DFT results

1. ordered GeTe₀.₈Se₀.₂ (I4/mmm), (101) facet: r2SCAN+rVV10 (remark: perhaps lowered by a distortion) E_surf 0.4 J/m^2
2. Zn5Al7 (Pmm2), (110) surface: DFT-r2SCAN E_surf 0.9 J/m^2
3. Cd1 I2 (I-42d), (111) facet: r2SCAN+rVV10 E_surf 0.3 J/m^2
4. Bi31RuO32Se16 (P4mm): DFT-r2SCAN net magnetic moment μ 0.0 μB per atom
5. Be1 Cu2 Sn1 Te4 (I-4): DFT-r2SCAN crystal density 5.87 g/cm³, signed distance to the hull of all other phases (positive above) 14 meV/atom, E_coh per atom 3.23 eV atom⁻¹
6. N3 Ti1 V2 (Immm): DFT-r2SCAN calculated band gap 0.0 eV
7. Si4 Ta1 Zr5 (P4/m), (310) facet: DFT-r2SCAN E_surf 2.3 J/m^2
8. Ba1 La2 O5 Zn1 (I4/mcm): r2SCAN0 V/N 15 Å^3/atom [lab value: volume = 15.37 Å³/atom (diffraction)]
9. Rb2Bi3 (Immm): DFT-r2SCAN shear modulus G 11 GPa, tensile modulus 29 GPa
10. rhombohedral LaAlO₃: the study of doping limits (r2SCAN, against HSE06's band edges) n-type doping limit below the conduction band minimum 0.11 eV, p-type doping limit relative to the valence band maximum 0.91 eV
11. Au1 Na1 Sn1 (Imm2): DFT-r2SCAN shear modulus G 17 GPa, tensile modulus 45 GPa
12. Dy2 O1 S2 (Pnma): DFT-r2SCAN (remark: 4f moments left out) net magnetic moment μ 0.0 μB per atom
13. Ag2 Cd1 S2 Se2 Si1 (C2), Co atom occupying a Si lattice site (Co_Si): the study of a defect (r2SCAN, against HSE06's band edges) defect formation energy at mid-gap under the most favorable growth conditions 0.92 eV
14. Dy1 P2 Pd4 (P4₂/mnm): DFT-r2SCAN V/N 16 Å^3/atom
15. Ir1 La3 O18 Si6 (P3): DFT-r2SCAN formation enthalpy -3.0 eV atom⁻¹
16. A-La₂O₃, Cl interstitial defect (Clᵢ): r2SCAN, against HSE06's band edges donor CTL below the CB minimum 3.65 eV, defect acceptor level above the valence band edge 2.14 eV, deepest defect transition level, from the nearer of the VBM and CBM 2.14 eV